Computed values

Cd₂CuHgTe₄ (Pmm2, No. 25) by DFT (r2SCAN) => volume 32.3 Å³ per atom
In₂Au₄SbBi (F222, No. 22) by rMS-RPBEl (remark: doubtful) => density of states within about 0.4 eV of the Fermi level 0.401 states/eV per atom
CdZn4O5 (I4/mmm), +1% biaxial strain in the (001) plane by hybrid DFT (HSE06) => calculated smallest direct gap 2.996 eV
CsNa2TaTeSe3 (Cm) by DFT (r2SCAN) => mean electron mass 0.99 electron masses
ScBiO₃ (Cc, No. 9), at a pressure of 2.5 GPa by PET-MAD-S 1.6 (machine-learned potential) => volume 13.4 Å³ per atom [experimental value: ScBiO3 (C2) at ambient pressure: volume = 13.73 Å³/atom (diffraction)]
CdCu2I4 (I-42m) by DFT-PBEsol => energy of formation -0.49 eV per atom
KReBr₆ (R3̄, No. 148) by DFT (r2SCAN) => lattice constant a 6.984 Å, lattice constant c 18.96 Å, density 4.382 g/cm³, mean distance to the nearest neighbour 2.593 Å, shortest distance from Br to its first shell of neighbours 2.484 Å, longest distance from Br to its first shell of neighbours 2.484 Å
Sr₂CaBr₆ (C2/m, No. 12), [001] axis strained uniaxially by +0.75% by r2SCAN0 => calculated band gap 6.50 eV
AgP2VS6 (P2/c) by rev-vdW-DF2 => calculated band gap 0.00 eV
Pb₂BiNbO₆ (C2/m, No. 12) by M06-SX => calculated smallest direct gap 3.240 eV, median energy of the optical transitions 6.927 eV
T′-type La₃Ni₂O₆, at a pressure of 8 GPa by BEEF-vdW => density of states within about 0.4 eV of the Fermi level 0.391 states/eV per atom
Cd₇S₅Se₂ (C2/m, No. 12) by DFT-PBEsol => volume 20.4 Å³ per atom
C₅H₄P₂O₃Se₂ (P1̄, No. 2) by HSE06+D3 => calculated smallest direct gap 2.638 eV, hole mass (harmonic mean over directions) 2.152 m_e
Zn₄S₂SeTe (P3m1, No. 156) by GLLB-SC => hole mass (harmonic mean over directions) 0.320 m_e
Au3TaTe4 (P-42m) by MACE-MPA-0 (machine-learned potential) (remark: doubtful: it relaxed to a cell whose proportions differ from the given one's by over 8%; without LO-TO splitting) => top optical phonon 174 cm⁻¹
Be₆CdHgTe₈ (F4̄3m, No. 216) by hybrid DFT (HSE06) => onset of strong absorption (10 per μm) 3.393 eV, reflectance at 589 nm 23.26 %, refractive index at 589 nm 2.862, extinction coefficient at 589 nm 0.059, refractive index at 193 nm 2.196, extinction coefficient at 193 nm 2.803
V₃Co₂Pt (P4/mmm, No. 123), fixed V₃Rh₂Pt cell by DFT (r2SCAN) => mean distance to the nearest neighbour 2.615 Å, mean distance from the Co site to its 12 nearest neighbours 2.634 Å
Ba₂N₆IBr (Pm, No. 6) by PET-MAD-S 1.6 (machine-learned potential) => volume 21.9 Å³ per atom
UAs (P63/mmc) by DFT (LDA) => density of states within about 0.2 eV of the Fermi level 3.756 states/eV per atom, mean Fermi velocity 0.630 10⁵ m/s, spin polarisation near the Fermi level 87.88 %, largest spin moment on one atom 2.101 μB, energy relative to the Pm-3m structure 471.6 meV/atom [experimental value: UAs (NaCl type, Fm-3m): ordered moment = 2.2 μB (for U, type IA phase, below 63 K)]
AlYAu₂ (Fm3̄m, No. 225) by DFT-PBEsol => volume 19.1 Å³ per atom
Ba₄Zr₃TiO₁₂ (P4/mmm, No. 123), at a pressure of 6 GPa by PET-MAD-S 1.6 (machine-learned potential) => volume 13.8 Å³ per atom
NbV₄Ir (F4̄3m, No. 216), fixed NbV₄Co cell by r2SCAN+rVV10 => density of states within about 0.2 eV of the Fermi level 1.210 states/eV per atom
B2 TiCo (Pm3̄m, No. 221) by EAM (force field) => volume 14.2 Å³ per atom
MgZrIn (P4/nmm, No. 129) by DFT-PBEsol => lowest optical phonon at the zone centre (negative if imaginary) 43.00 cm⁻¹